* monoclinic CaCoO6Si2 (space group C2/c), ferromagnetic configuration: PBE+U total magnetic moment per atom 0.30 μB/atom
* trigonal Co11Pd3 (space group P3m1): PBE total magnetic moment per atom 1.38 μB/atom
* cubic Al2MnO4 (space group Fd-3m), at the lattice parameters of MnV2O4: LDA total magnetic moment per atom 0.71 μB/atom
* monoclinic HfO8Ti2V (space group Pm), uniaxial [100] strain of +2.4%, laterally clamped: r2SCAN total magnetic moment per atom 0.08 μB/atom
* rhombohedral AsFe2MnO6 (space group R3): PBE+U total magnetic moment per atom 0.60 μB/atom
* orthorhombic FeMnNi3Pd3 (space group Pmmm), +1.6% [010] uniaxial strain: r2SCAN total magnetic moment per atom 1.30 μB/atom
* V3GaSn (space group Pnma): PBE total magnetic moment per atom 0.00 μB/atom
* orthorhombic B4CrMo2Ti (space group Amm2), +1% biaxial strain parallel to (100): PBE total magnetic moment per atom 0.07 μB/atom
* triclinic CoO8TlW2 (space group P1): PBE+U total magnetic moment per atom 0.33 μB/atom
* cubic FeRu2Sn (space group Fm-3m), -1.2% biaxial strain parallel to (001): LDA total magnetic moment per atom 0.95 μB/atom [measured: unstrained FeRu2Sn (Heusler, Fm-3m): saturation moment per atom = 0.825 μB (77 K, in a field of 7 kOe)]
* cubic O3PbRu (space group Pm-3m): PBEsol total magnetic moment per atom 0.24 μB/atom
* monoclinic K2Mn2O3 (space group P2_1/c), (100) biaxial strain, ε∥ = -2.25%, ε⊥ = 0: LDA total magnetic moment per atom 1.43 μB/atom
* cubic FeLaO6SrTi (space group F-43m): r2SCAN total magnetic moment per atom 0.50 μB/atom
* Fe2SiP (space group Pmc21), spins ferromagnetic: r2SCAN total magnetic moment per atom 0.40 μB/atom
* tetragonal CrO4Ta (space group I4_1md), ferromagnetic (001) planes stacked antiferromagnetically: PBE total magnetic moment per atom 0.00 μB/atom
* hexagonal Cu9Ni (space group P-6m2): r2SCAN total magnetic moment per atom 0.03 μB/atom
* monoclinic LiNiO2 (space group C2/m), +4.5% biaxial strain parallel to (100): PBEsol total magnetic moment per atom 0.25 μB/atom
* tetragonal MoTe4Ti (space group P4/mmm), +1.5% biaxial strain parallel to (001): r2SCAN total magnetic moment per atom 0.52 μB/atom
* cubic MnNi3 (space group Pm-3m), at the lattice parameters of MnPt3: LDA total magnetic moment per atom 1.37 μB/atom [measured: unstrained MnNi3 (Cu3Au type (L1_2), Pm-3m): saturation moment per atom = 1.02 μB]
* Fe5Co4Pd (space group P4/mmm), +1% biaxial strain in the (001) plane, other dimensions held: LDA total magnetic moment per atom 2.08 μB/atom
* Fe2AsSb (space group Amm2), +3% biaxial strain in the (001) plane: PBE total magnetic moment per atom 0.59 μB/atom
* cubic EuTe (space group Fm-3m): PBE total magnetic moment per atom 3.49 μB/atom
* bcc Ni: PBEsol total magnetic moment per atom 0.52 μB/atom [measured: Ni (bcc, Im-3m): saturation moment per atom = 0.52 μB (film under 3.5 nm thick on GaAs(001))]
* Mn3Co2PtGe6 (space group Cmmm): PBEsol total magnetic moment per atom 0.43 μB/atom
* cubic Hf6Mn16Si7 (space group Fm-3m): PBE total magnetic moment per atom 0.66 μB/atom
* monoclinic AgAs2CrO7 (space group C2): PBE+U total magnetic moment per atom 0.27 μB/atom
* orthorhombic Mn2S3Zn (space group Immm): LDA (remark: not the ground state) total magnetic moment per atom 1.33 μB/atom
* orthorhombic CdCrO4V (space group Cmcm): PBE+U total magnetic moment per atom 0.71 μB/atom
* BiCoSbTe4, isolated sheet: PBEsol total magnetic moment per atom 0.15 μB/atom
* cubic perovskite LaMnO3, at 12 gigapascals: vdW-DF-cx total magnetic moment per atom 0.67 μB/atom
* awaruite (FeNi3): r2SCAN total magnetic moment per atom 1.31 μB/atom [measured: saturation moment per atom = 1.183 μB (magnetic induction)]
* monoclinic B4CoFe3 (space group Pm), +1% [001] uniaxial strain: PBE total magnetic moment per atom 0.44 μB/atom